1. hexagonal ScAgIn (No. 189), (11-22) face: r2SCAN E_surf 1.25 J/m^2
2. orthorhombic YIrCd2 (No. 63), (112) face: r2SCAN E_surf 1.09 J/m^2
3. monoclinic ordered Hg0.5Cd0.5O (No. 12), carriers: both: HSE06 with spin-orbit coupling where it matters, at 300 K electron density-of-states effective mass (HSE06) 0.39 mₑ, HSE06 density-of-states hole mass mdh 2.95 mₑ
4. orthorhombic Ag7Al3 (No. 59), (301) face: r2SCAN E_vac − EF 4.44 eV
5. tetradymite-type Bi2Te2Se (No. 166): r2SCAN+D4 cell volume per atom 33.4 A^3/atom
6. Zr2Si (I4/mcm): r2SCAN minimum anti-site pair energy 4.31 eV
7. Mg2V2O7 (P-1): r2SCAN STH level depth 1.90 eV, self-trapping energy EST of a hole 0.734 eV
8. trigonal NiGa2Se4 (No. 164): r2SCAN cell volume per atom 23.3 A^3/atom
9. cubic TiNbRe2 (No. 225): r2SCAN cell volume per atom 15.6 A^3/atom
10. tetragonal Sc2Co (No. 140): r2SCAN G 12 GPa, Young's modulus 35 GPa
11. tetragonal Tl4TeCl2 (No. 122): r2SCAN+rVV10 elongation of the equilibrium crystal shape 1, equilibrium crystal shape (ECS) flatness 1.12, average surface energy of the equilibrium crystal shape 0.29 J/m^2, formation energy at a particle size of 5 nm -0.744 eV atom⁻¹, Wadell sphericity of the Wulff polyhedron 0.96
12. ZrB12 (Fm-3m), (100) surface: r2SCAN+rVV10 E_surf 2.89 J/m^2
13. triclinic Gd3AuO6 (No. 2): r2SCAN enthalpy of formation -2.90 eV atom⁻¹
14. monoclinic Cu5Ge2Se7 (No. 5): HSE06+D3 cell volume per atom 20.5 A^3/atom
15. triclinic Pt13B2 (No. 2), (-112) face: RPBE RPBE-calculated hydrogen adsorption energy ΔE_H* -0.95 eV, RPBE-calculated sulfur adsorption energy ΔE_S* -0.997 eV, RPBE adsorption energy difference E_ads(H) − E_ads(S) 0.04 eV
16. M-type GdTaO4 (No. 15): r2SCAN magnetic moment 0.00 μ_B/atom [measured: saturation moment per atom = 1.147 μB (powder, saturating magnetisation at 2 K and 9 T)]
17. orthorhombic CaHfO3 (Pnma): r2SCAN ρ 6.97 g/cm3, energy relative to competing phases -38 meV atom⁻¹, cohesive energy 7.05 eV atom⁻¹
18. rhombohedral MgNiMn3O8 (No. 166), (0001) face: r2SCAN+U E_surf 0.88 J/m^2
19. monoclinic Ag5Au5Zn2 (No. 12), (001) face: r2SCAN E_surf 1.02 J/m^2
20. orthorhombic Ta2Nb3B6 (No. 65): r2SCAN enthalpy of formation -0.85 eV atom⁻¹
21. cubic ZrAl2 (No. 227): r2SCAN B0 122 GPa
22. tetragonal Sr2GaTaO6 (No. 87): G0W0 with the Bethe-Salpeter equation (from r2SCAN) computed optical bandgap at the G0W0/BSE level 5.42 eV, lowest direct exciton energy (G0W0+BSE) 5.42 eV, computed electron–hole binding energy counted in the optical gap E_opt 0.94 eV
23. orthorhombic ZrTaN3 (No. 62), Mo_Ta defect: the study of a defect (r2SCAN, against HSE06's band edges) formation energy of the defect with the Fermi level at mid-gap, under growth conditions that favour it 0.41 eV, defect formation energy E_f (most stable site, EF at mid-gap, growth conditions favoring the defect) 0.41 eV
24. tetragonal Zr3Ru4Ga (No. 123), isolated Nb solute atom: r2SCAN solution enthalpy ΔH_sol of niobium -0.90 eV, dissolution energy of niobium at saturation 0.55 eV, Nb impurity relaxation volume Ω_rel -3.0 Å3
25. tetragonal AgZn2AlTe4 (No. 121), (101) face: r2SCAN+rVV10 E_surf 0.50 J/m^2
26. Hg8Cd7PtTe8Se8 (P1), no spin: r2SCAN+rVV10 ρ 7.11 g/cm3, cohesive energy 2.30 eV atom⁻¹
27. Th2CBr3 (C2/m): r2SCAN+rVV10 magnetic moment 0.00 μ_B/atom
28. hexagonal Gd6FeSb2 (No. 189): r2SCAN B0 58 GPa
29. monoclinic Ni7Cu3 (No. 12): r2SCAN (remark: 72% if the elements aren't told apart) fractional area of the dominant set of symmetry-equivalent faces on the Wulff polyhedron 38 %
30. triclinic Li6Nb2O7 (No. 2): r2SCAN cell volume per atom 9.8 A^3/atom
31. monoclinic Li2NiO3 (No. 12): r2SCAN+U+rVV10 enthalpy of formation -1.60 eV atom⁻¹
32. monoclinic Hf8GeTe7Se32 (No. 12): LDA magnetic moment 0.00 μ_B/atom